DFT results

We ran MS2 on InGa$_{4}$AlN$_{6}$ [Cm] and found that its effective mass of electrons is 0.16 mₑ.

When Ca2ZnN2 [I4/mmm] (+1.6% biaxial strain in the (001) plane) is calculated with PET-MAD-S 1.6 (machine-learned potential), the mean atomic volume is 16.4 Å^3/atom. As measured, unstrained Ca2ZnN2 (I4/mmm) has a volume of 16.26 Å³/atom (diffraction).

When NbP [I41md] (-1% biaxial strain in the (001) plane) is calculated with DFT (PBEsol) (remark: without LO-TO splitting), the highest optical phonon frequency at Γ is 394 1/cm. Experimentally, unstrained NbP (non-centrosymmetric body-centred tetragonal (NbAs type), I41md) has a highest zone-centre phonon of 389.2 cm⁻¹ (single crystal, 300 K, polarized micro-Raman).

We ran PBE+U on MnV$_{2}$P$_{4}$O$_{14}$ [P$\bar{1}$] and found that its magnetic moment per atom is 0.43 μB per atom.

We ran DFT (PBE) on cubic spinel Ge$_{3}$N$_{4}$ (remark: doubtful) and found that its hole effective mass (harmonic mean over directions) is 0.777 mₑ.

We ran DFT (PBEsol) on SmLaSb$_{2}$Te$_{2}$ [P4mm] (-1.5% isotropic strain within the (100) plane) and found that its mean atomic volume is 28.7 Å^3/atom.

We ran PET-MAD-S 1.6 (machine-learned potential) on SiC [R3m] (under 6 GPa) and found that its mean atomic volume is 10.2 Å^3/atom. When SiC (P3m1) at ambient pressure is measured, the volume is 10.35 Å³/atom (diffraction).

When Mg2CdZn2O5 [Imm2] is calculated with HSEsol, the calculated bandgap is 2.36 eV.

We ran DFT (PBE) on Ba2SbNbO6 [P4/mmm] and found that its mean atomic volume is 15.6 Å^3/atom.

When In3Al2As3P2 [R3m] is calculated with PET-OMat-S (machine-learned potential), the Debye temperature from elastic wave velocities is 298.7 K.

We ran SevenNet-l3i5 (machine-learned potential) on Ni$_{2}$AgSn$_{2}$ [P3m1] and found that its lowest optical-branch frequency at the BZ center (negative for an imaginary mode) is 77.52 1/cm.

When AsPO$_{5}$ [Cc] is calculated with HSE06@PBE, the calculated bandgap is 4.72 eV.

When a sheet of MgO is calculated with DFT (PBE), the formation enthalpy is -2.28 eV atom⁻¹.

We ran HSE06@PBE on SnSiC2 [P63mc] and found that its calculated E$_{g}$ (direct) is 3.207 eV.

When Mg2SnO4 [P-3m1] is calculated with PBE0, the calculated E$_{g}$ (direct) is 4.395 eV.

We ran PET-OMAD-S (machine-learned potential) on Cd$_{2}$Bi$_{2}$S$_{4}$IBr [Cm] (+3.6% isotropic strain within the (001) plane) and found that its strain energy E$_{s}$ is 11.92 meV/atom and its average of the two in-plane principal stresses (tension taken as positive) is 1.981 GPa.